DFT results

## monoclinic TlHCl2 [P21/m, #11], nanosheet, thickness of 2 layers
r2SCAN+rVV10 results
calculated direct gap Eg,dir: 3.745 eV

## half-Heusler ScNiSb(1 1 0) surface, film thickness 10.7 Å
LDA results
remark: doubtful: it includes the strain energy of another functional's geometry
surface energy per unit area: 1.80 J/m²

## trigonal MgCd4ZnTe6 [P3m1, #156], point defect Ag_{Cd} (site 3 of 4), site fraction 1/12
r2SCANh results
calculated energy gap between occupied and unoccupied states: 0.000 eV

## trigonal ordered BaCd0.5Zn0.5OS [P3m1, #156]
HSE06 results
calculated band gap Eg: 3.20 eV

## trigonal La6RhTe2 [P31m, #157], point defect Y_{La} (14-fold site), site fraction 1/18
r2SCAN results
unit-cell parameter a: 8.832 angstrom
c-axis lattice parameter: 4.090 angstrom
mean dopant–neighbour distance over the 2 closest atoms: 2.904 angstrom
change in cell volume per atom: -0.531 %

## monoclinic Pb2CdSeTe2(1 1 0) surface [C2/m, #12], film thickness 8.3 Å
LDA results
electron affinity (EA): 3.88 eV

## monoclinic Sr2PdTeO6 [C2/m, #12]
r2SCAN results
unit-cell parameter a: 10.76 angstrom
unit-cell edge length b: 5.406 angstrom
c-axis lattice parameter: 5.050 angstrom

## Fe2Pd8Au [C2/m]
MACE-MPA-0 (machine-learned potential) results
G_VRH: 54.07 GPa
E_VRH: 145.4 GPa
ν_VRH: 0.344
polycrystalline longitudinal elastic wave velocity vl: 4.445 km s⁻¹
transverse elastic wave velocity in the polycrystal: 2.167 km s⁻¹
Debye temperature from elastic wave velocities: 292.5 K

## cubic VRuRhZn [F-43m, #216], point defect Ti_{V}, site fraction 1/8
LDA results
N(E) within ~0.4 eV of EF: 0.322 states/eV per atom

## tetragonal WIr8 [I4/mmm, #139]
HSE06 results
N(E) within ~0.4 eV of EF: 0.580 states/eV per atom

## tetragonal MgY2Cu2(1 0 0) surface [P4/mbm, #127], film thickness 3.8 Å
HISS+SOC results
remark: doubtful: it includes the strain energy of another functional's geometry
surface energy per unit area: 1.24 J/m²

## IrPd2Sn4, film with its surfaces parallel to the (10-11) planes, ca. 11 Å thick, in the ordered crystal's own setting, outermost Sn sites occupied by Ga
LDA results
calculated band gap Eg: 0.00 eV

## hexagonal Pt3Sn(0001) surface [P63/mmc, #194], film thickness 4.6 Å
vdW-DF2 results
work function Φ: 5.19 eV

## hexagonal Nb3V2N5 [P-6m2, #187], neutral point defect Va_{Nb} (site 1 of 2), calculated in a cell of 40 atoms
r2SCAN results
N(E) within ~0.4 eV of EF: 0.241 states/eV per atom

## Ge2SnSiO8 [P-1]
r2SCAN results
formation energy from the elements: -2.07 eV/atom

## MgCdSTe [Pmc21]
MACE-MPA-0 (machine-learned potential) results
cell volume per atom: 29.9 Å^3/atom

## BaMgPt2In [I-4m2]
HSE12 results
N(E) within ~0.4 eV of EF: 0.387 states/eV per atom

## monoclinic ordered MoVSe3.5Te0.5 [Cm, #8], point defect Cr_{V} (next to 4 Se and 2 Te), site fraction 1/4
MS-B86bl results
remark: doubtful: it includes the strain energy of another functional's geometry
substitution energy E_sub: 0.96 eV

## orthorhombic ordered Zn0.75Cd0.25Se0.125Te0.875 [Pmm2, #25]
r2SCAN results
hole eff. mass (directional harmonic avg.): 0.238 m_0
median energy of optical excitations: 4.819 eV
formation energy referenced to the Pmm2 phases of Zn8SeTe7 and Cd8SeTe7: 26.40 meV atom⁻¹

## fcc nickel, point defect Rh_{Ni}, site fraction 1/27
PET-OMat-S (machine-learned potential) results
substitution energy E_sub: 0.15 eV

## Sr2CdTeO6 [C2/m], (010) surface, 8.6 Å film
HSEsol results
calculated band gap Eg: 2.79 eV
experimental value: bulk Sr2CdTeO6 (P21/c): band gap = 3.8 eV (powder, diffuse reflectance)

## Ti3MoC4 [R-3m]
r2SCAN results
formation energy from the elements: -0.82 eV/atom

## O3-sodium cobalt oxide [R-3m, #166]
HSE06 results
calculated band gap Eg: 4.06 eV

## tetragonal BaAgGaGe2 [I-4m2, #119]
PET-MAD-S 1.6 (machine-learned potential) results
remark: without LO-TO splitting
highest-frequency Γ mode without LO–TO splitting: 190 cm^-1

## orthorhombic RuFeSi(1 0 0) surface [Cmcm, #63], film thickness 5.7 Å
HSE06 results
remark: doubtful: it includes the strain energy of another functional's geometry
surface energy per unit area: 2.24 J/m²

## Au3In3S3TeSe2 [Cm]
r2SCAN results
highest Gamma-point phonon wavenumber of the calculated cell: 233.1 cm^-1
ν_VRH: 0.390
polycrystalline longitudinal elastic wave velocity vl: 2.698 km s⁻¹
transverse elastic wave velocity in the polycrystal: 1.145 km s⁻¹
Debye temperature from elastic wave velocities: 126.8 K

## Sr2Ta2O7 [C2/m]
r2SCAN results
cell volume per atom: 17.8 Å^3/atom
experimental value: Sr2Ta2O7 (Cmc21): volume = 13.84 Å³/atom (diffraction)

## monoclinic RhSeI [P21/m, #11], nanosheet, thickness of 2 layers
LDA results
cleavage energy: 0.16 J/m²

## monoclinic Ca3Pd2Sn3(0 1 0) surface [C2/m, #12], film thickness 4.6 Å
HSE06 results
remark: doubtful: it includes the strain energy of another functional's geometry
surface energy per unit area: 1.00 J/m²

## tetragonal LaIrSiN [P4/nmm, #129], point defect Sb_{Ir}, site fraction 1/8
r2SCAN results
N(E) within ~0.4 eV of EF: 0.304 states/eV per atom

## In3AsSb2 [Cmc21], (010) surface, 9.3 Å film
PBEsol results
surface energy per unit area: 0.36 J/m²

## Cs2RbScF6, (110) film, about 13 Å thick (on the ordered crystal's own axes), with Br for the outermost F
r2SCAN results
ionization energy: 5.02 eV